{"formula": "intermetallic Zr₅Pb₃", "sg": "P6₃/mcm", "experiment": "volume = 23.04 Å³/atom (diffraction)", "xc": "r2SCANh", "V/N [A^3/atom]": 23.5}
{"formula": "lanthanum lutetium selenide (La₃LuSe₆)", "sg": "Pnnm", "experiment": "volume = 26.68 Å³/atom (193 K, diffraction)", "xc": "DFT-LDA", "V/N [A^3/atom]": 25.5}
{"formula": "AsSeI", "sg": "P2₁/c", "experiment": "volume = 30.09 Å³/atom (diffraction)", "xc": "MS2", "V/N [A^3/atom]": 31.9}
{"formula": "lead manganese oxide (Pb₂MnO₄)", "sg": "P4̄2₁c", "experiment": "volume = 14.98 Å³/atom (diffraction)", "xc": "PBE+D3", "V/N [A^3/atom]": 15.2}
{"formula": "BiCdO2Cl", "sg": "P21/m", "experiment": "volume = 18.65 Å³/atom (293 K, diffraction)", "xc": "DFT (PBEsol)", "V/N [A^3/atom]": 18.7}
{"formula": "lanthanum cobalt germanide (LaCoGe₃)", "sg": "I4mm", "experiment": "volume = 18.67 Å³/atom (diffraction)", "xc": "revPBE", "V/N [A^3/atom]": 19.3}
{"formula": "intermetallic BaSn₅", "sg": "P6/mmm", "xc": "optB88-vdW", "V/N [A^3/atom]": 30.8}
{"formula": "tungsten boride (W₅B₂₁)", "sg": "P6₃/m", "xc": "BEEF-vdW", "V/N [A^3/atom]": 8.6}
{"formula": "rubidium antimonide (RbSb)", "sg": "P2₁2₁2₁", "experiment": "volume = 42.17 Å³/atom (diffraction)", "xc": "r2SCAN meta-GGA", "V/N [A^3/atom]": 43.4}
{"formula": "monoclinic Cu2GeS3", "sg": "Cc", "xc": "rVV10", "V/N [A^3/atom]": 19.3}
{"formula": "chalcopyrite copper gallium ditelluride", "sg": "I4̄2d", "xc": "HSE06+D3", "V/N [A^3/atom]": 26.2}
{"formula": "Cs₂CrO₄ (caesium chromate)", "sg": "Pnma", "experiment": "volume = 20.71 Å³/atom (diffraction)", "xc": "DFT (PBE)", "V/N [A^3/atom]": 22.6}
{"formula": "brownmillerite dicalcium ferrite", "experiment": "volume = 12.38 Å³/atom (diffraction)", "xc": "vdW-DF2", "V/N [A^3/atom]": 13.1}
{"formula": "Nb₂K₃AsSe₁₁", "sg": "Cc", "experiment": "volume = 27.76 Å³/atom (diffraction)", "xc": "HSE06 hybrid DFT", "V/N [A^3/atom]": 29.1}
{"formula": "bixbyite lutetium(III) oxide", "experiment": "volume = 14.04 Å³/atom (diffraction)", "xc": "revPBE", "V/N [A^3/atom]": 14.5}
{"formula": "YCl3", "sg": "C2/m", "experiment": "volume = 31.05 Å³/atom (diffraction)", "xc": "optB86b-vdW", "V/N [A^3/atom]": 29.8}
{"formula": "Ni3Sn-type lanthanum trialuminide", "sg": "P6₃/mmc", "xc": "revPBE+D3", "V/N [A^3/atom]": 21.1}
{"formula": "cesium palladium selenide (Cs₂PdSe₈)", "sg": "I4₁/acd", "xc": "HSE06+D3", "V/N [A^3/atom]": 31.2}
{"formula": "Li2BeF4", "sg": "R-3", "experiment": "volume = 10.82 Å³/atom (diffraction)", "xc": "revPBE+D3", "V/N [A^3/atom]": 11.1}
{"formula": "B33 PtHf", "experiment": "PtHf (Pm-3m): volume = 16.85 Å³/atom (diffraction)", "xc": "r2SCAN-L", "V/N [A^3/atom]": 18.9}
{"formula": "Cd2Re2O7", "sg": "Fd-3m", "experiment": "volume = 12.13 Å³/atom (diffraction)", "xc": "revPBE+D3", "V/N [A^3/atom]": 12.4}
{"formula": "orthorhombic zinc monoarsenide", "experiment": "volume = 19.49 Å³/atom (300 K, diffraction)", "xc": "vdW-DF3-opt2", "V/N [A^3/atom]": 19.6}
{"formula": "CePO4", "sg": "P21/c", "experiment": "volume = 12.50 Å³/atom (diffraction)", "xc": "DFT (PBE)", "V/N [A^3/atom]": 12.9}
{"formula": "fergusonite samarium orthoniobate", "xc": "HSE06+D3", "V/N [A^3/atom]": 12.5}